Calculated properties

Q: What does DFT-PBE give for orthorhombic RuB<sub>2</sub>?
A: The electronic density of states near the Fermi level (within about 0.2 eV) is 0.211 states/eV per atom.

Task: estimate the DFT-PBE result for the (010) face of RbAgHfTe<sub>3</sub> [P2<sub>1</sub>/m] (12.5 Å film).
Answer: ionization potential (IP) 4.60 eV

Q: What does AM05+U give for cubic CaTiO3 [Pm-3m]?
A: The polycrystalline shear modulus in the Voigt-Reuss-Hill approximation is 108.8 GPa, the Young's modulus E in the Hill approximation is 271.9 GPa, the single-crystal elastic constant C11 is 354.8 GPa, the single-crystal elastic constant C12 is 94.21 GPa and the single-crystal elastic constant C44 is 96.45 GPa.
In the lab, CaTiO3 (Pnma) shows a shear modulus of 106 GPa (ultrasonic interferometry).

Task: estimate the DFT (LDA) result for a two-dimensional structure of WSSe [R3m] (2 layers).
Answer: cleavage energy 0.24 J m⁻²

Task: estimate the PBEsol+D3 result for cubic AlAs.
Answer: atomic volume 23.0 Å^3/atom
When it is measured, the volume is 22.67 Å³/atom (diffraction).

Task: estimate the r²SCAN+rVV10 result for a two-dimensional structure of InTe [P6<sub>3</sub>/mmc] (3 layers).
Answer: cleavage energy 0.23 J m⁻²

Q: What does HSE06@PBE give for a two-dimensional structure of alpha-GeSe [Pnma] (3 layers)?
A: The calculated bandgap energy is 1.39 eV.
Experimentally, GeSe (Pnma) has a band gap of 1.26 eV (nanostructure, 4 layers, diffuse reflectance).

Task: estimate the r²SCAN+D3(BJ)-ATM result for the v<sub>O</sub><sup>0</sup> defect (site 3 of 3) in CuV<sub>2</sub>O<sub>6</sub> [P-1] (36-atom cell, from the pure elements) (remark: doubtful: it includes the strain energy of another functional's geometry).
Answer: defect formation enthalpy ΔH<sub>f</sub> 3.31 eV

Q: What does DFT-HSE06 give for a (010)-oriented film of PtAuSn<sub>8</sub> (about 12 Å thick (on the ordered crystal's own axes), with Ga for the outermost Sn)?
A: The calculated bandgap energy is 0.00 eV.

Task: estimate the DFT-r2SCAN result for WMoN<sub>2</sub> [P3m1].
Answer: electronic density of states near the Fermi level (within about 0.4 eV) 0.363 states/eV per atom

Q: What does DFT-PBEsol give for Mg substituting for In (site 2 of 2) in In2GaP3 [P3m1] (1 in 8)?
A: The ΔE<sub>sub</sub> is 0.17 eV.

Q: What does DFT-r2SCAN give for the Cd<sub>Mg</sub> defect in CaMg<sub>4</sub>Y [F-43m] (1 in 16)?
A: The electronic density of states near the Fermi level (within about 0.4 eV) is 0.691 states/eV per atom.

Q: What does DFT-PBE give for Ga<sub>2</sub>Al<sub>3</sub>AsSb<sub>4</sub> [Imm2]?
A: The B<sub>0</sub> is 50 GPa.

Q: What does DFT-PBEsol give for the Pb<sub>Sr</sub> defect in SrTiO<sub>3</sub> [Pm] (1 in 6)?
A: The calculated widest gap in the density of states around E<sub>F</sub> is 1.930 eV and the calculated HOMO-LUMO gap is 1.930 eV.
In experiments on undoped SrTiO3 (Pm-3m), the band gap is 3.2 eV (powder, photoelectrochemical photocurrent spectrum).

Task: estimate the HSE06@PBE result for Sb substituting for Ge (site 2 of 3) in Ge3Si3N8 [Cc] (1 in 6).
Answer: calculated widest gap in the density of states around E<sub>F</sub> 1.664 eV, calculated HOMO-LUMO gap 1.080 eV, cell spin magnetic moment 0.998 μ_B and maximum spin magnetic moment on a single atom 0.164 μ_B

Task: estimate the DFT (LDA) result for the Bi<sub>Ge</sub> defect (site 3 of 6) in Sc<sub>5</sub>Ta<sub>5</sub>Ge<sub>6</sub> [Pm] (16.7% Bi).
Answer: electronic density of states near the Fermi level (within about 0.4 eV) 0.702 states/eV per atom